DFT-LDA gives a sheet of GeAs2STe3 (remark: doubtful) a valence band maximum below the vacuum level of 4.6 eV.

Measurements on InGaP2 (alloy, F-43m) find a highest zone-centre phonon of 372 cm⁻¹ (infrared transmission). GFN1-xTB (tight binding) predicts that InGaP2 (space group P3m1) (remark: without LO-TO splitting) has a maximum zone-center phonon frequency (no LO-TO splitting) of 341 cm⁻¹.

In experiments on ScN (Fm-3m), the band gap is 0.9 eV. LDA+SOC predicts that zinc-blende ScN (space group F-43m) has a calculated E_gap of 2.3 eV.

DFT (r2SCAN) predicts that TeSe3 (space group P4/mmm) has a DOS within ~0.4 eV of EF of 0.551 states/eV per atom and an E − E(Cmmm ordering) of 48.18 meV atom⁻¹.

DFT (r2SCAN) predicts that Ni2RhAl3 (space group P4/mmm) has a formation energy of -0.8 eV per atom.

DFT (PBEsol) predicts that Zn7S4Se3 (space group R3m) (R3m order with 14% unlike pairs) has an atomic volume of 21 Å³/atom.

HSE06@PBE gives GeSi2O6 (space group C222) (+3.6% biaxial strain in the (100) plane) a calculated E_gap of 6.2 eV.

Tersoff (force field) gives alpha-quartz SiO2 (space group P3221) (-1.5% biaxial strain in the (11-20) plane) a total energy per atom referenced to zero strain of 2.213 meV atom⁻¹ and a half-trace of the in-plane stress tensor (compression negative) of -1.746 GPa.